Simulation summary

| Formula | Symmetry | Case | measured | Functional | Result |
|---|---|---|---|---|---|
| rhombohedral zirconium hafnium carbide (ZrHfC) | R3m | - | - | SevenNet-l3i5 (machine-learned potential) | lowest q = 0 optical phonon frequency ν<sub>opt</sub> (minus sign if imaginary) 131.7 cm^-1 |
| cubic strontium lead telluride (Sr<sub>3</sub>PbTe<sub>4</sub>) | Pm-3m | - | - | GGA-PBEsol | average volume per atom 35.6 A^3/atom |
| GaAl2P2As | I-4m2 | - | - | GFN1-xTB (tight binding) | bulk modulus B 68 GPa |
| antifluorite Mg2Sn | Fm-3m | at 0.5 GPa | - | LAK | near-Fermi-level density of states (DOS, window half-width ≈ 0.2 eV) 0.059 states/eV per atom |
| LiInO2 | I41/amd | -1% biaxial strain in the (001) plane | - | GGA-PBEsol | lowest q = 0 optical phonon frequency ν<sub>opt</sub> (minus sign if imaginary) 119.2 cm^-1 |
| zinc-blende InAs | F-43m | at 4.5 GPa | InAs (zinc blende, F-43m) at ambient pressure: a = 6.05 Å; InAs (zincblende, F-43m) at ambient pressure: density = 5.667 g/cm³ | GGA-PBEsol | cell parameter a 5.951 Å; ρ<sub>calc</sub> 5.979 g/cc; average distance from each atom to its closest neighbor 2.577 Å; shortest As nearest-neighbour distance 2.577 Å; maximum distance from As to its first-shell neighbors 2.577 Å; volumetric strain -6.589 % |
| trigonal Pd-Cd compound Pd<sub>2</sub>Cd<sub>3</sub> | P-3m1 | - | - | LDA | bulk modulus B 122 GPa |
| β-silver monoiodide | - | at a pressure of 4 GPa | - | GGA-PBEsol | volumetric strain -8.788 % |
| cubic V (vanadium metal) | Im-3m | - | volume = 13.83 Å³/atom (diffraction) | GGA-PBE | average volume per atom 13.5 A^3/atom |
| hexagonal hafnium diboride | - | - | shear modulus = 228 GPa, Young's modulus = 500 GPa (298 K) | GGA-PBEsol | near-Fermi-level density of states (DOS, window half-width ≈ 0.4 eV) 0.088 states/eV per atom; arithmetic mean of the Voigt and Reuss shear moduli 253.5 GPa; polycrystalline Young's modulus (Hill) 577.2 GPa; C<sub>11</sub> 622.8 GPa; C<sub>12</sub> 69.40 GPa; C<sub>13</sub> 136.3 GPa |
| trigonal TaMo<sub>2</sub>CN<sub>2</sub> | P3m1 | - | - | GGA-PBEsol | formation energy from the elements -0.64 eV atom⁻¹ |
| rocksalt magnesium monoxide | - | at a pressure of 9 GPa | MgO (Fm-3m) at ambient pressure: volume = 9.35 Å³/atom (300 K, diffraction) | GGA-PBEsol | average volume per atom 8.9 A^3/atom |
| trigonal Ag-Cu-Ru compound Ag<sub>2</sub>CuRu | P3m1 | - | - | r²SCAN | near-Fermi-level density of states (DOS, window half-width ≈ 0.2 eV) 0.742 states/eV per atom; average Fermi velocity 4.300 10⁵ m/s; Drude plasma energy ħω_p averaged over directions 6.136 eV; ħω_p,ab 6.513 eV; bare c-axis plasma frequency ω<sub>p</sub>,c 5.303 eV; bulk resistivity × MFP, directional mean 8.373 10⁻¹⁶ Ω m² |
| zinc-blende AlAs | F-43m | -0.5% uniaxial strain along [111] | unstrained AlAs (F-43m): smallest direct gap = 3.01 eV (300 K) | HSE06@PBE | calculated E<sub>g</sub>^dir 2.796 eV |
| rhombohedral AlBN<sub>2</sub> | R3m | +1% strain applied along the [0001] axis | - | r²SCAN | strain energy 1.641 meV atom⁻¹; σ (uniaxial, tension positive) 6.620 GPa |
| trigonal tin silicide (SnSi<sub>3</sub>) | P3m1 | (0001)-plane biaxial strain: +1% | - | r²SCAN | cell parameter a 4.066 Å; lattice parameter c 6.667 Å; ρ<sub>calc</sub> 3.531 g/cc; average distance from each atom to its closest neighbor 2.432 Å; shortest Si nearest-neighbour distance 2.366 Å; maximum distance from Si to its first-shell neighbors 2.610 Å |
| hexagonal Ca-Pt compound CaPt<sub>5</sub> | P6/mmm | - | a = 5.322, c = 4.368 Å | GGA-PBEsol | ρ<sub>calc</sub> 15.77 g/cc; average distance from each atom to its closest neighbor 2.729 Å; cell parameter a 5.311 Å; lattice parameter c 4.376 Å; mean first-shell distance at the Pt site 2.666 Å |
| cubic indium aluminum arsenide (InAl<sub>3</sub>As<sub>4</sub>) | P-43m | - | - | GGA-PBEsol | cell parameter a 5.778 Å; ρ<sub>calc</sub> 4.265 g/cc; average distance from each atom to its closest neighbor 2.486 Å |
| diamond cubic elemental silicon | - | - | electron mobility = 1350 cm²/(V s) (295 K, drift mobility), hole mobility = 500 cm²/(V s) (295 K, drift mobility) | PBEsol on HSE06 bands with spin–orbit coupling | electron mobility averaged over all directions at 300 K 1479 cm2/V·s; p-type carrier mobility at 300 K (orientational average) 551.8 cm2/V·s |
| AuIn2 | Fm-3m | +1.6% biaxial strain in the (001) plane | unstrained AuIn2 (Fm-3m): band gap = 0 eV (a metal, no gap) | GGA-PBEsol | calculated bandgap 0.00 eV |
| GaBP2 | P-4m2 | +2% biaxial strain in the (001) plane | - | AM05 | strain energy 8.170 meV atom⁻¹; half-trace of the in-plane stress tensor (compression negative) 4.151 GPa |
| rocksalt strontium monosulfide | Fm-3m | +3% [001]/[110] shear strain | unstrained SrS (NaCl structure, Fm-3m): smallest direct gap = 4.83 eV (2 K, at X) | r²SCANh | calculated E<sub>g</sub>^dir 3.874 eV |
| trigonal scandium aluminum nitride (ScAlN<sub>2</sub>) | P3m1 | -4.5% biaxial strain parallel to (0001), zero out-of-plane strain | - | GGA-PBE | hole eff. mass (directional harmonic avg.) 1.847 m_0; strain energy 65.74 meV atom⁻¹; half-trace of the in-plane stress tensor (compression negative) -20.14 GPa |
| hexagonal PdS (palladium monosulfide) | P6<sub>3</sub>/mmc | in the unit cell of NiS | - | LDA | near-Fermi-level density of states (DOS, window half-width ≈ 0.2 eV) 0.344 states/eV per atom; average Fermi velocity 4.798 10⁵ m/s |
| trigonal hafnium tungsten titanium carbide (HfWTiC<sub>3</sub>) | P3m1 | in the unit cell of HfWVC<sub>3</sub> | - | GGA-PBEsol | average distance from each atom to its closest neighbor 2.162 Å; average distance from the Ti site to its 6 nearest neighbors 2.150 Å |
| AlB2-type TiB2 | P6/mmm | -4.5% biaxial strain in the (0001) plane | unstrained TiB2 (P6/mmm): volume = 8.55 Å³/atom (diffraction) | PET-MAD-S 1.6 (machine-learned potential) | average volume per atom 8.0 A^3/atom |
| tetragonal gallium aluminum phosphide (GaAlP<sub>2</sub>) | P-4m2 | +2% biaxial strain parallel to (001), zero out-of-plane strain | - | SevenNet-0 (machine-learned potential) | strain energy 8.643 meV atom⁻¹; half-trace of the in-plane stress tensor (compression negative) 3.218 GPa |
| tetragonal InAl<sub>2</sub>PAs<sub>2</sub> | I-4m2 | +1.5% biaxial strain parallel to (001), zero out-of-plane strain | - | GGA-PBEsol | average distance from each atom to its closest neighbor 2.482 Å; shortest Al nearest-neighbour distance 2.436 Å; maximum distance from Al to its first-shell neighbors 2.480 Å |
| wurtzite aluminium nitride | - | (0001)-plane biaxial strain: +1% | unstrained AlN (wurtzite, P63mc): band gap = 6.2 eV (300 K, direct) | r²SCAN | calculated bandgap 4.72 eV |
| cubic CaCl<sub>2</sub> (calcium dichloride) | Fm-3m | - | CaCl2 (Pnnm): band gap = 10.5 eV (single crystal, XPS and quantum yield) | HSE06@PBE | calculated E<sub>g</sub>^dir 6.413 eV |
| tetragonal hafnium zirconium nitride (HfZr<sub>3</sub>N<sub>4</sub>) | I4/mmm | - | - | r²SCAN | bulk modulus B 268 GPa |
| cubic Y-Au compound YAu | Pm-3m | in the unit cell of YRh | - | GGA-PBEsol | average distance from each atom to its closest neighbor 2.930 Å; average distance from the Au site to its 8 nearest neighbors 2.930 Å |